Computed values

TaMnGa₄Al₂ (P4/mmm, tetragonal) was studied in r2SCAN, where its mean atomic volume equals 15.1 Å3/atom.
NaRh₅P₃ (P4/nmm, tetragonal) (compare: mixture) was studied in RPBE, where its GGA-RPBE atomic volume equals 15.76 Å3/atom and its RPBE formation energy equals -0.692 eV atom⁻¹.
rock-salt PbTe was studied in r2SCAN+rVV10, where its heat of formation equals -0.49 eV atom⁻¹. In experiments on it, the formation enthalpy is -70.2 kJ/mol (NaCl type (B1), 298 K).
The (110) surface of SrGa2S4 (Fddd) was studied in r2SCAN+rVV10, where its specific surface energy equals 0.60 J/m².
Within r2SCAN+rVV10, RbScTe₂ (P3̄m1, trigonal) is found to have a G of 20 GPa and an E of 51 GPa.
Within r2SCAN, the (112) surface plane of LaMgGe (P4/nmm, tetragonal) is found to have a specific surface energy of 0.91 J/m².
SrLaCuSe₃ (Pnma, orthorhombic) was studied in r2SCAN+rVV10, where its mean atomic volume equals 24.8 Å3/atom.
Ra3SnSi3Se (Cm) was studied in r2SCAN+rVV10, where its density equals 5.87 g cm⁻³, its decomposition energy ΔEd (compound minus competing phases) equals 20 meV/atom and its cohesive energy per atom equals 4.10 eV atom⁻¹.
Within PBEsol, the (0001) surface plane of Zr₃₀BeIn₄Bi₁₈N (P31m, trigonal) is found to have a specific surface energy of 1.14 J/m².
The (0001) surface plane of C40 TaSi₂ (P6₄22, hexagonal) was studied in r2SCAN, where its r2SCAN energy change on adsorption of H₂ without dissociation equals -0.60 eV.
Ag3PO4 (P-43n) was studied in r2SCANh, where its net magnetization equals 0.00 μB/atom.
RaGeO₃ (R3̄m, rhombohedral) was studied in r2SCAN, where its bulk modulus B0 equals 122 GPa.
Within HSE06, BiO₂ (C2/c, monoclinic) is found to have a calculated smallest valence-to-conduction band separation at the same k-point of 2.35 eV and a density of 8.95 g cm⁻³. Experiment gives it an optical gap of 2.0 eV (at an unstated temperature).
Within HSE06, RaCo₂F₆ (Fm3̄m, cubic) is found to have a calculated smallest valence-to-conduction band separation at the same k-point of 5.08 eV, a density of 5.54 g cm⁻³ and a decomposition energy ΔEd (compound minus competing phases) of 32 meV/atom.
The (110) surface plane of CaPaSb₂ (P4/mmm, tetragonal) was studied in r2SCAN, where its specific surface energy equals 0.57 J/m².
BeCO₃ (I4₁/acd, tetragonal) was studied in r2SCAN+rVV10, where its heat of formation equals -2.08 eV atom⁻¹. Measurements on BeCO3 (phase not stated) find a formation enthalpy of -245 kcal/mol (298.15 K).
Within HSE06, BaCaAgIO6 (Cm) is found to have a heat of formation of -1.47 eV atom⁻¹.
Within r2SCAN, the (100) surface plane of Sn₁₂Ge₄Si (Fd3̄m, cubic) is found to have a specific surface energy of 0.65 J/m².
Within RPBE, the (112̄1) surface plane of YCo₃B₂ (P6/mmm, hexagonal) is found to have a non-dissociative N₂ adsorption energy with the RPBE functional of -1.11 eV.
Within r2SCAN with independent particles and G0W0's gap, at long wavelengths, Fe2TiSi (Fm-3m) (gap: G0W0, wavelength: 589, thickness: 500) is found to have a n(0) (IPA) of 4.97 and a zero-frequency birefringence at the independent-particle level of 0.000.
NaCaBiMoO₆ (Pna2₁, orthorhombic) was studied in r2SCAN, where its density equals 4.88 g cm⁻³, its decomposition energy ΔEd (compound minus competing phases) equals 30 meV/atom and its cohesive energy per atom equals 5.05 eV atom⁻¹.
Within r2SCAN, Ba5Si4O8Cl10 (P-3m1) is found to have a mean atomic volume of 24.9 Å3/atom.
GaZr₄N₄ (P4mm, tetragonal) was studied in r2SCAN, where its G equals 93 GPa and its E equals 240 GPa.
Within r2SCAN+U, LiCuFe₄O₈ (P4₃2₁2, tetragonal) is found to have a net magnetization of 0.14 μB/atom.
Within r2SCAN, Zr25Te48 (P2/m) is found to have a G of 18 GPa and an E of 44 GPa.
The (010) surface plane of Sr₃ONF (Imm2, orthorhombic) was studied in r2SCAN, where its IP equals 2.26 eV.
In4GaAs5 (I-4) was studied in r2SCAN+rVV10, where its mean atomic volume equals 26.9 Å3/atom.
IrSi₂ (P4/mbm, tetragonal) was studied in r2SCAN, where its density equals 9.15 g cm⁻³, its decomposition energy ΔEd (compound minus competing phases) equals 71 meV/atom, its cohesive energy per atom equals 6.01 eV atom⁻¹ and its D(EF) equals 0.26 per eV per atom.
The (0001) surface plane of Th₅Bi₃ (P6₃/mcm, hexagonal) was studied in r2SCAN (remark: on (0001), next to Th), where its activation barrier Ea for dissociative adsorption of CH₄(g) calculated with the r2SCAN functional equals 0.54 eV, its r2SCAN CH₄* dissociation barrier equals 0.69 eV, its r2SCAN TS energy for CH₄ dissociation relative to the gas-phase molecule and clean surface equals 0.54 eV and its E_ads(dissociated CH₄, adjacent fragments, r2SCAN) equals -1.08 eV.
Within r2SCAN+rVV10, the (001) surface plane of BaSrCuScO₃Te (P4/nmm, tetragonal) is found to have a semilocal ionization energy of 1.87 eV and an electron affinity χ from a semilocal functional of 0.32 eV.
NaTcO₃ (Pnma, orthorhombic) was studied in r2SCAN, where its bulk modulus B0 equals 147 GPa.
Within r2SCAN, Hf₂RuAu (P4/nmm, tetragonal) is found to have a density of 15.04 g cm⁻³, a decomposition energy ΔEd (compound minus competing phases) of 126 meV/atom, a cohesive energy per atom of 6.21 eV atom⁻¹ and a D(EF) of 0.44 per eV per atom.